DFT results

Ba3Sb2P in P-62m, neutral Sb vacancy, 36-atom cell by MVS -> calculated widest gap in the density of states around EF 0.461 eV, calculated occupied-unoccupied gap 0.000 eV
ordered Mg0.5Zn0.5S0.5Se0.5 in Pm, Se-site Cl (Cl_Se) (site 4 of 4), 1 of 8 replaced by HLE16 -> calculated widest gap in the density of states around EF 1.671 eV, calculated occupied-unoccupied gap 0.657 eV
chalcopyrite silver gallium sulfide in I-42d, Ga-site In (In_Ga), with 25% indium by CAM-B3LYP -> calculated widest gap in the density of states around EF 4.806 eV, calculated occupied-unoccupied gap 4.806 eV; vs measured: undoped AgGaS2 (I-42d): band gap = 2.7 eV
S5Se5Sn3Zr2 in P3m1 by rVV10 -> calculated widest gap in the density of states around EF 0.405 eV, calculated occupied-unoccupied gap 0.405 eV
Zn2In3AlO8 in R-3m by DFT-r2SCAN -> calculated widest gap in the density of states around EF 2.314 eV, calculated occupied-unoccupied gap 2.314 eV
FeSi-type ruthenium monosilicide by HSEsol -> calculated widest gap in the density of states around EF 0.746 eV, calculated occupied-unoccupied gap 0.746 eV; vs measured: band gap = 0.31 eV (activated resistivity)
Pb2SeTe in C2/m, Sb substituting for Pb (site 2 of 2), 1 in 18 by DFT-PBEsol -> calculated widest gap in the density of states around EF 0.355 eV, calculated occupied-unoccupied gap 0.000 eV; vs measured: undoped PbSe0.5Te0.5 (alloy, Fm-3m): band gap = 0.3 eV (300 K, optical gap)
As3Ga2In in P31m, As-site Se (Se_As) (next to 4 Ga), 1 of 18 replaced by DFT-HSE06 -> calculated widest gap in the density of states around EF 0.466 eV, calculated occupied-unoccupied gap 0.000 eV
CaF8HfLi2 in I-4, F-site Se (Se_F) (next to 1 Hf and 1 Li), 1 of 32 replaced by PBE0 -> calculated widest gap in the density of states around EF 3.253 eV, calculated occupied-unoccupied gap 2.924 eV, total spin moment per cell 1 μB, largest atomic spin magnetic moment 0.546 μB
Cu2O8Sr5 in I4/mmm, Sr-site Pb (Pb_Sr) (site 2 of 2), 1 of 15 replaced by DD-RSH-CAM+SOC -> calculated widest gap in the density of states around EF 2.885 eV, calculated occupied-unoccupied gap 2.885 eV
Cl4ORe in I4, neutral O vacancy (V_O), 30-atom supercell by DFT-r2SCAN -> calculated widest gap in the density of states around EF 0.225 eV, calculated occupied-unoccupied gap 0.225 eV
Ge5Si in P2/m, neutral interstitial Si (Si_i), 72-atom supercell by TASK -> calculated widest gap in the density of states around EF 0.664 eV, calculated occupied-unoccupied gap 0.000 eV
Cd2Hg3S6Zn in P3m1, neutral S vacancy (V_S) (site 5 of 6), 48-atom supercell by DD-r²SCANH -> calculated widest gap in the density of states around EF 1.528 eV, calculated occupied-unoccupied gap 1.528 eV
Bi2O10Se3 in C2/c, Bi-site Cd (Cd_Bi), 1 of 4 replaced by DFT-HSE06 -> calculated widest gap in the density of states around EF 3.395 eV, calculated occupied-unoccupied gap 1.499 eV, total spin moment per cell 1 μB, largest atomic spin magnetic moment 0.250 μB
2H delafossite silver aluminate, Ag-site Ga (Ga_Ag), 1 of 8 replaced by DFT-HSE06 -> calculated widest gap in the density of states around EF 0.735 eV, calculated occupied-unoccupied gap 0.735 eV; vs measured: undoped AgAlO2 (β, cristobalite type): band gap = 2.83 eV
rocksaline MgMoN2, Mg-site Au (Au_Mg), 1 of 8 replaced by DFT-HSE06 -> calculated widest gap in the density of states around EF 0.953 eV, calculated occupied-unoccupied gap 0.000 eV
Ba2BiO6Ta in R-3 by vdW-DF2 -> calculated widest gap in the density of states around EF 2.697 eV, calculated occupied-unoccupied gap 2.697 eV; vs measured: Ba2BiO6Ta (R-3): band gap = 3.2 eV (film, 40 nm, optical absorption)
Ag2BeSe4Sn in I-4 by GW (G₀W₀@r²SCAN) -> calculated widest gap in the density of states around EF 1.204 eV, calculated occupied-unoccupied gap 1.204 eV
GaS6Y3 in Cmc21, Ga-site Pb (Pb_Ga), 1 of 4 replaced by DFT (LDA) -> calculated widest gap in the density of states around EF 1.058 eV, calculated occupied-unoccupied gap 0.059 eV; vs measured: undoped GaS6Y3 (Cmc21): band gap = 2.88 eV (powder, optical absorption edge)
In3ScSe6Y2 in C2/m by HSE12 -> calculated widest gap in the density of states around EF 1.168 eV, calculated occupied-unoccupied gap 1.168 eV
O6PbSrTe in P312 by DFT-r2SCAN -> calculated widest gap in the density of states around EF 2.333 eV, calculated occupied-unoccupied gap 2.333 eV
ordered Sn0.4375Ge0.5625 in Cm by DFT-HSE06 -> calculated widest gap in the density of states around EF 0.217 eV, calculated occupied-unoccupied gap 0.217 eV
ordered AlTeCl0.5Br0.5 in Cm, neutral Al vacancy (V_Al) (next to 1 Br), 36-atom supercell by HSE06+D3(BJ) -> calculated widest gap in the density of states around EF 1.956 eV, calculated occupied-unoccupied gap 0.000 eV
ordered PbS0.75Se0.25 in P-1, neutral Pb vacancy (V_Pb) (next to 4 S and 2 Se), 32-atom supercell by DFT-PBEsol -> calculated widest gap in the density of states around EF 0.421 eV, calculated occupied-unoccupied gap 0.000 eV
Ag2HgSnSSe3 in Cm, Au substituting for Hg, 1 in 4 by DFT-HSE06 -> calculated widest gap in the density of states around EF 0.441 eV, calculated occupied-unoccupied gap 0.000 eV
Cd2Hg2PbSe5 in P1, neutral Cd vacancy (V_Cd) (site 2 of 2), 30-atom supercell by AM05 -> calculated widest gap in the density of states around EF 0.741 eV, calculated occupied-unoccupied gap 0.000 eV
AgCd2AlO4 in I-42m, Zn substituting for Cd, 1 in 8 by DFT-HSE06 -> calculated widest gap in the density of states around EF 1.415 eV, calculated occupied-unoccupied gap 1.415 eV
gadolinium tantalate in P2/c, Ta-site Ti (Ti_Ta), with 25% titanium by DFT-r2SCAN -> calculated widest gap in the density of states around EF 3.948 eV, calculated occupied-unoccupied gap 0.000 eV
germanium disulfide in P42/nmc, Ge-site Re (Re_Ge), 1 of 8 replaced by r²SCAN0 -> calculated widest gap in the density of states around EF 1.281 eV, calculated occupied-unoccupied gap 1.281 eV, total spin moment per cell 1 μB, largest atomic spin magnetic moment 0.520 μB; vs measured: undoped GeS2 (amorphous, glass): optical gap = 3.2 eV (approximate)
Sr3CaIrO6 in R-3c by DFT-HSE06 (remark: doubtful: the cell's symmetry or starting geometry may have kept it from a lower structure) -> calculated widest gap in the density of states around EF 2.590 eV, calculated occupied-unoccupied gap 0.997 eV
Cl6LiRbTe in P312, neutral Cl vacancy (V_Cl), 27-atom supercell by DFT-HSE06 -> calculated widest gap in the density of states around EF 1.728 eV, calculated occupied-unoccupied gap 1.728 eV, total spin moment per cell 1 μB, largest atomic spin magnetic moment 0.387 μB
AgS2Y in P212121 by DFT-HSE06 -> calculated widest gap in the density of states around EF 2.562 eV, calculated occupied-unoccupied gap 2.562 eV